First-principles data

formula & symmetry & system & method & result & lab value \\
\hline
CsI2Cl & R-3m, No. 166 & - & DFT-PBEsol & highest Γ-point phonon frequency of the simulation cell 205.2 1/cm; enthalpy of mixing ΔH_mix from the R-3m end members CsCl3 and CsI3 105.6 meV per atom & - \\
sodium barium tin oxide Na2BaSnO4 & I-42m, No. 121 & - & DFT-r2SCAN & crystal density 4.749 g/cm^3; average nearest-neighbor distance 2.142 Å; lattice parameter along the a axis 5.915 Å; c 7.317 Å; mean nearest-neighbour (NN) distance of sodium for a coordination number of 4 2.265 Å & - \\
SrZrPd2 intermetallic & P4/mmm, No. 123 & - & PET-OMAD-S (machine-learned potential) & lowest Γ-point phonon frequency excluding acoustic modes (imaginary reported as negative) 67.06 1/cm & - \\
AuBO2 & Cc & on the lattice of AgBO2 & DFT (LDA) & calculated smallest direct gap 0.723 eV & - \\
Sc3InN4 & I4/mmm & +1% uniaxial strain along [001] & r²SCAN0 & calculated smallest direct gap 2.802 eV & - \\
MgZn3Hg2S5Se & Cm, No. 8 & - & PET-MAD-S 1.6 (machine-learned potential) & formation energy -0.82 eV per atom & - \\
chalcopyrite CuInS2 & I-42d & -3% biaxial strain in the (100) plane & DFT-r2SCAN & c 10.80 Å; crystal density 4.851 g/cm^3; average nearest-neighbor distance 2.338 Å; shortest S–X distance (X in the first shell) 2.290 Å; longest center-to-vertex distance in the S coordination polyhedron 2.481 Å; lattice strain Δd/d0 of the (100) planes 3.970 % & unstrained CuInS2 (chalcopyrite, I-42d): c = 11.12 Å, density 4.75 g/cm³ \\
gallium aluminum nitride GaAl2N3 & P3m1, No. 156 & -2% uniaxial deformation along [0001] & DFT-r2SCAN & calculated band gap 3.68 eV & GaAl2N3 (alloy, P63mc): band gap 4.87 eV (film, optical transmittance and reflectance) \\